{"formula": "Ag2Hg2SiSeS4", "sg": "P21", "case": "no spin", "xc": "DFT-r2SCAN", "average volume per atom [Å3/atom]": 23.6}
{"formula": "BaHfTi5O3N5", "sg": "I4/mmm", "xc": "DFT-r2SCAN", "average volume per atom [Å3/atom]": 11.5}
{"formula": "OZn", "sg": "P31m, no. 157", "xc": "DFT-HSE06", "average volume per atom [Å3/atom]": 12.7, "lab value": "OZn (P63mc): volume = 11.90 Å³/atom (293 K, diffraction)"}
{"formula": "MgIn2Te4", "sg": "Pmn21", "xc": "r²SCAN+rVV10", "average volume per atom [Å3/atom]": 35.1}